{"compound": "Ta2FeMnSr2Ba2O12", "space_group": "P-4m2", "system": "transition: Néel", "method": "HSE06 fit to orders", "mean-field T_N from exchange constants fitted to magnetic orderings in HSE06 [K]": 370, "paramagnetic Curie temperature θ_p by energy-mapping analysis with HSE06 [K]": -61, "magnon bandwidth from HSE06 energy mapping [meV]": 54, "magnon speed from a fit to HSE06 energies of magnetic configurations [km s⁻¹]": 8.4}
{"compound": "Cu7LaO12", "space_group": "Im-3", "method": "r2SCAN+U", "stabilisation energy of spiral magnetic order with respect to the lowest-energy collinear order [meV per magnetic atom]": 0.0, "share of the cost of twisting the spins removed by exchange frustration [%]": 15, "departure from collinearity between the closest mutually rotated neighbouring moments in the spiral [°]": 0.00, "turn angle per unit length of the magnetic spiral [° per nm]": 0}
{"compound": "Mo2Th2O7", "space_group": "Fd-3m", "method": "r2SCAN+U", "energy gain ΔE of the lowest spin order identified, collinear or noncollinear, vs. the candidate's own order [meV per magnetic atom]": 0.0, "frozen-geometry noncollinear (NCL) energy gain [meV per magnetic atom]": 0.0, "noncollinear stabilization energy relative to the most stable collinear configuration [meV per magnetic atom]": 0.0, "energy gain of noncoplanar order over the lowest coplanar or collinear state [meV per magnetic atom]": 0.0, "energy of the FM state above the lowest magnetic order (collinear or noncollinear) [meV per magnetic atom]": 19, "magnetisation with non-collinear order allowed [T]": 0.00}
{"compound": "V6La3SrLi4O18", "space_group": "P4/mmm", "method": "r2SCAN", "formation energy from the elements [eV per atom]": -2.9}
{"compound": "PtMoS4", "space_group": "P312", "method": "r2SCAN+rVV10", "mean atomic volume [Å3/atom]": 19}
{"compound": "alpha2-AlTi3", "experimental value": "formation enthalpy = -100 kJ/mol", "method": "r2SCAN", "formation energy from the elements [eV per atom]": -0.3}
{"compound": "MgCN2", "space_group": "R-3m", "experimental value": "formation enthalpy = -60.3 kcal/mol (298 K)", "method": "r2SCAN", "formation energy from the elements [eV per atom]": -0.8}
{"compound": "OsFeMn2O6", "space_group": "R3", "method": "r2SCAN+U", "calculated density [g/cm³]": 6.92}
{"compound": "SnCuP", "space_group": "P63mc", "method": "r2SCAN+rVV10", "net magnetic moment μ [μB per atom]": 0.0}
{"compound": "AlMn3As3", "space_group": "C2221", "method": "r2SCAN", "net magnetic moment μ [μB per atom]": 0.1}
{"compound": "CoCrLaSi2(104)", "space_group": "P4/nmm", "method": "r2SCAN", "E_surf [J m⁻²]": 1.5}
{"compound": "Ga2PtCoO6", "space_group": "I212121", "method": "r2SCAN+U", "mean atomic volume [Å3/atom]": 11}